Simulation summary

monoclinic indium sesquioxide (space group C2/m)
functional: LDA
calculated E_g: 0.53 eV
observed: In2O3 (cubic bixbyite, Ia-3): band gap = 2.7 eV (single crystal, photoemission)

orthorhombic Ge2Si (space group Imma), under +2.25% shear between [001] and [100]
functional: rev-vdW-DF2
calculated E_g: 0.22 eV

alpha-quartz silicon dioxide
functional: r²SCAN
calculated E_g: 6.55 eV
observed: band gap = 9.0 eV (quartz, approximate)

orthorhombic tin(IV) selenide (space group Ibam), uniaxial strain ∥ [100]: +0.5%
functional: HSE06@PBE
calculated E_g: 2.16 eV
observed: unstrained SnSe2 (1T layered hexagonal (trigonal), P-3m1): band gap = 1.0 eV (optical absorption)

TiVO4, free-standing 2D crystal
functional: WC
calculated E_g: 0.00 eV

rhombohedral ordered In0.5Ga0.5S0.5Se0.5 (space group R3m), +0.8% (0001) biaxial strain
functional: HSE06@PBE
calculated E_g: 1.12 eV

tetragonal ordered Hf0.5Zr0.5NF (space group P-4m2)
functional: HSE06
calculated E_g: 4.88 eV

BaBiO3 (space group Pm-3m)
functional: LDA
calculated E_g: 0.00 eV